Calculated properties

At the r²SCAN level, ErRhO3 [Pnma] shows a ΔH$_{f}$ of -2.5 eV/atom. At the r2SCAN+rVV10 level, CsSnCl3 [R3c] shows a ΔH$_{f}$ of -1.7 eV/atom. According to PBEsol, AcTh2N3 [Immm] has a ΔH$_{f}$ of -1.5 eV/atom. At the r2SCAN+rVV10 level, ordered Ga$_{0.5}$Al$_{0.5}$Sb [Pmc2$_{1}$, No. 26] shows a ΔH$_{f}$ of -0.2 eV/atom. At the r²SCAN level, zinc tellurite (ZnTeO$_{3}$) [P2$_{1}$/c, No. 14] shows a ΔH$_{f}$ of -1.3 eV/atom. In experiments on ZnTeO3 (Pbca), the formation enthalpy is -717.4 kJ/mol (crystalline). At the r²SCAN level, SnOsNb [F$\bar{4}$3m, No. 216] shows a ΔH$_{f}$ of -0.1 eV/atom. According to r2SCAN+rVV10, wurtzite MgTe [P63mc] has a ΔH$_{f}$ of -1.0 eV/atom. In the lab, it shows a formation enthalpy of -208 kJ/mol (powder, tabulated experimental enthalpy). According to HSE06, RbPSe$_{2}$ [Imm2, No. 44] has a ΔH$_{f}$ of -0.5 eV/atom.